* Ga3AlP2Sb2 [P3m1], on the lattice of Ga3AlP2As2: optB88-vdW calculated band gap Eg 0.00 eV
* ScAl3N4 [P3m1], at 8 GPa: GW (G0W0 from PBE) calculated band gap Eg 4.45 eV
* HfGe2SiO8 [C2]: HSE06@PBE calculated band gap Eg 6.07 eV
* Ge1 Hf1 In2 O7 [Cm]: GW (G0W0 from PBE) calculated band gap Eg 3.84 eV
* Al2 As1 Ga3 P4 [Cm], +3% uniaxial strain along [001]: HSE06@PBE calculated band gap Eg 1.99 eV
* Al1 B1 N1 P1 [P-6m2], -0.8% biaxial strain in the (0001) plane: revPBE+D3 calculated band gap Eg 0.58 eV
* Co1 Ni1 O2 [R-3m], on the lattice of PdCoO2: GGA-PBEsol calculated band gap Eg 0.00 eV
* pyrite-type palladium diselenide, -1% uniaxial strain along [111]: PW91 calculated band gap Eg 0.00 eV [expt.: unstrained PdSe2 (layered pentagonal, Pbca): band gap 0.5 eV (optical transmission and reflection)]